First-principles data

Hf3Cu2F15 (space group P2/m, #10) | DFT (r2SCAN) | net moment 0.05 μB per atom
Ni8Cs9O17 (space group Imm2, #44) | hybrid DFT (HSE06) | band gap by HSE06 3.12 eV
CdPdEu (space group Pnma, #62) | DFT-PBE | volume 23.9 Å³ per atom [experiment: volume = 23.61 Å³/atom (diffraction)]
Ti2Os (space group I4/mmm) | r²SCAN+rVV10 | volume 15.2 Å³ per atom
Bi2Au3K3 (space group R-3m, #166), start: HSE06 | GW (G₀W₀@HSE06) | computed band gap 1.42 eV
CoAsS (space group Pca21) | mBJ | computed excess of the least direct gap over the band gap in mBJ 0.33 eV
Ba2NF (space group R-3m, #166) | DFT (r2SCAN) | density 5.57 g/cm³ | cohesive energy 4.40 eV/atom
OsTaB (space group Pmma, #51) | DFT-PBE | density 16.99 g/cm³ | energy above competing phases 8 meV/atom | cohesive energy 8.14 eV/atom | states at Fermi level 0.43 per eV per atom
AuRbC8 (space group P3m1, #156) | r²SCAN+rVV10 | net moment 0.00 μB per atom
Ga4PtY (space group Cmcm, #63) | DFT (r2SCAN) | energy of formation -0.70 eV per atom
Sn2Cu2VTi (space group P63/mmc, #194) | DFT (r2SCAN) | density 7.79 g/cm³ | cohesive energy 4.06 eV/atom | states at Fermi level 0.213 per eV per atom
NiP (nickel monophosphide) (space group Pbca, #61) | DFT (r2SCAN) | net moment 0.00 μB per atom
NaAgCrO4 (space group Cmcm) | r²SCAN+rVV10 | shear modulus 25 GPa | Young's modulus 67 GPa
Zn11Pd6Ce2 (space group R-3m, #166) | DFT-PBE | energy of formation -0.47 eV per atom
Ga2La (space group P6/mmm, #191) | DFT (r2SCAN) | volume 23.9 Å³ per atom [experiment: volume = 23.79 Å³/atom (diffraction)]
AlZnEuO4 (space group R3m, #160) | DFT (r2SCAN) | computed band gap 0.47 eV
Li2TeI6 (space group P-31m, #162) | r²SCAN+rVV10 | computed band gap 1.95 eV
AgLiRb2Cl6 (space group I4/mmm, #139) | HSEsol | energy of formation -1.34 eV per atom
InYb2Br5 (space group I4/mcm, #140) | r²SCAN+rVV10 | net moment 0.00 μB per atom
MoCoCsCl6 (space group F-43m, #216) | r²SCAN+U | volume 27.3 Å³ per atom
ZrCl2 (zirconium dichloride) (space group P-3m1, #164) | r²SCAN+D4 | volume 21.6 Å³ per atom [experiment: ZrCl2 (R3m): volume = 21.33 Å³/atom (diffraction)]
Mo2Cs3Br3Cl6 (space group R3m, #160) | r²SCAN+U+rVV10 | energy of formation -1.69 eV per atom
Hf5Si3 (space group P63/mcm) | DFT (r2SCAN) | shear modulus 94.9 GPa | Young's modulus 234 GPa
Ba2SrGa2Al2 (space group Immm) | DFT (r2SCAN) | volume 32.4 Å³ per atom